First-principles data

Q: What does HSE06 give for ZnWO₄ [P2/c] (remark: without LO-TO splitting)?
A: The highest optical phonon frequency at Γ is 927 1/cm.
As measured, ZnWO4 (P2/c) has a highest zone-centre phonon of 908 cm⁻¹ (wolframite, monoclinic, powder, 300 K, Raman scattering).

Q: What does r²SCAN give for BiAl(BO₃)₂ [R3̄c] (remark: without LO-TO splitting)?
A: The highest optical phonon frequency at Γ is 1263 1/cm.